Compound; Symmetry; System; measured; Method; Remark; Result
MgSbSe₂I; C2/m; (100) surface plane, 6.6 Å thick layer; -; DFT-PBEsol; -; electron affinity 4.55 eV
Nb₂Mg₄O₉; P3̄c1; -; a = 5.161, c = 14.028 Å (diffraction); DFT-HSE06; -; "ρ_calc 4.419 g cm⁻³; mean nearest-neighbour (NN) spacing 1.954 angstrom; lattice parameter a 5.148 angstrom; unit-cell edge length c 13.98 angstrom; Nb–neighbour distance averaged over the 6 closest atoms 2.000 angstrom"
BiSeI; Pnma; -; a = 8.697, b = 4.221, c = 10.574 Å (293 K, diffraction, on the paper's own axes), density = 7.16 g/cm³ (298 K, X-ray); DFT-r2SCAN; -; "lattice parameter a 8.959 angstrom; unit cell dimension b 4.258 angstrom; unit-cell edge length c 11.03 angstrom; ρ_calc 6.550 g cm⁻³; mean nearest-neighbour (NN) spacing 2.889 angstrom; I–neighbour distance averaged over the 2 closest atoms 3.232 angstrom"
IrLaGe; P6₃/mmc; -; -; r2SCAN+SOC; -; near-Fermi-level density of states (DOS, window half-width ≈ 0.2 eV) 0.750 states/eV per atom
InN; -; (101̄0) surface plane, 12.3 Å thick layer; -; DFT-r2SCAN; -; "mean nearest-neighbour (NN) spacing 2.115 angstrom; distance between the top and bottom atomic planes of the slab 10.25 angstrom; minimum interatomic distance 2.044 angstrom"
GaMn₄CuSe₈; I4̄m2; neutral vacancy on the Se sublattice (next to 1 Ga and 3 Mn), 28-atom supercell; -; PBEsol+DMFT; -; "largest long-lived d-shell local moment in the paramagnetic state 4.059 μ_B; maximum equal-time d-shell moment 4.160 μ_B"
In₅Ag₂; I4/mmm; Al incorporated on the In sublattice (site 2 of 3), site fraction 1/25; -; DFT-r2SCAN; -; near-Fermi-level density of states (DOS, window half-width ≈ 0.4 eV) 0.379 states/eV per atom
Ca₂TeCl₂; P3̄m1; (112̄0) surface plane, 9.0 Å thick layer; -; DFT-HSE06; -; ionization potential (IP) 5.23 eV
Co₅Ru₃Si₈; R3; Ir incorporated on the Co sublattice (next to 7 Si), site fraction 1/10; -; PET-OMat-S (machine-learned potential); -; substitution energy E_sub -0.02 eV
RuTaSr₂O₆; Fm3̄m; Nb incorporated on the Ta sublattice, site fraction 1/4; -; WC; doubtful: it includes the strain energy of another functional's geometry; substitution energy E_sub 0.59 eV
Pt₂RhTi₃; -; (110) thin film, film thickness ca. 8 Å, Miller indices {110} in the underlying tetragonal lattice, Au substitution at the outermost Pt positions; -; DFT-PBEsol; -; "mean nearest-neighbour (NN) spacing 2.669 angstrom; geometric thickness (center to center of the outermost atoms) 6.302 angstrom; minimum distance d_min from a substitution site to any atom in the rest of the slab 2.728 angstrom"
PtBa₆S₅; C2/m; P incorporated on the S sublattice (site 3 of 3), site fraction 1/15; -; HSEsol; -; "computed largest energy gap near the Fermi level 1.374 eV; computed E_LUMO − E_HOMO 1.198 eV; total magnetic moment per cell 1 μ_B"
ZnPdRhFe; F4̄3m; (110) surface plane, 4.2 Å thick layer; -; DFT-r2SCAN; -; magnetic moment per atom 1.06 μB/atom
ordered In₀.₈Al₀.₂P₀.₆Sb₀.₄; I4̄m2; Ti incorporated on the In sublattice (next to 4 P), site fraction 1/12; -; DFT-HSE06; -; "computed largest energy gap near the Fermi level 1.141 eV; computed E_LUMO − E_HOMO 1.141 eV; total magnetic moment per cell 1 μ_B; largest atomic spin magnetic moment 0.859 μ_B"
Pt2Si; P31m; Sb substituting for Pt (11-fold site), 1 in 18; -; mBEEF; doubtful: it includes the strain energy of another functional's geometry; substitution energy E_sub 2.37 eV
ZnAg₄Mg₂Ba; R3̄m; (112̄0) surface plane, 11.5 Å thick layer; -; DFT-PBEsol; -; work function φ 3.48 eV